Computed values

- tetragonal NaLa4Pd15 (P4/mmm): r2SCAN meta-GGA incompressibility 116 GPa
- trigonal MgSnN2 (P3m1): r²SCAN+rVV10 net spin moment 0.0 μB per atom
- trigonal ordered WTe0.5Se1.5 (P3m1): r²SCAN+rVV10 density ρ 9.29 g/cm³, energy above the convex hull of competing phases 32 meV/atom, atomization energy per atom 5.02 eV per atom
- YHf2Au7 (Pmmn): r2SCAN meta-GGA density ρ 15.81 g/cm³, energy above the convex hull of competing phases 25 meV/atom, atomization energy per atom 4.72 eV per atom, D(EF) 0.42 per eV per atom
- Pb2SnO4 (P42/mbc): DD-r²SCANH with spin-orbit coupling bandgap difference (lowest direct − fundamental, DD-r2SCANH) 0.04 eV
- ThTaN3 (Pm-3m): HSE06 hybrid DFT computed band gap 0.9 eV
- Ir2ZnTe (P4/nmm), (001) surface: r2SCAN meta-GGA work function 4.0 eV
- monoclinic TaW3B4 (Cm), (100) face: r2SCAN meta-GGA r2SCAN E_ads(NH3, molecular) -1.10 eV
- orthorhombic YOF (Pnma): HSE06 hybrid DFT computed band gap 7.1 eV [measured: YOF (R-3m): band gap 7.2 eV (powder)]
- monoclinic BPH (Cm), P-site Si (Si_P): the study of a defect (r²SCAN+rVV10, against HSE06's band edges) defect formation energy at mid-gap under the most favorable growth conditions 0.29 eV
- hexagonal Ba4Nb2O9 (P6_3/m): r2SCAN meta-GGA density ρ 5.49 g/cm³, atomization energy per atom 6.25 eV per atom
- HfW2O2Se4 (P-3m1), (0001) surface: r²SCAN+rVV10 specific surface energy 0.2 J m⁻²
- orthorhombic Lu2MnMo2O12 (Pbcn), (010) face: r2SCAN meta-GGA specific surface energy 0.5 J m⁻²
- monoclinic Li2Al2VO5 (P2/c): r²SCAN+U net spin moment 0.0 μB per atom
- Cs2Ga7Te (P63mc): r²SCAN+rVV10 mean atomic volume 29 Å³ per atom
- Zr12Sn2RuO28(PO4) (I-42m): r2SCAN meta-GGA mean atomic volume 11 Å³ per atom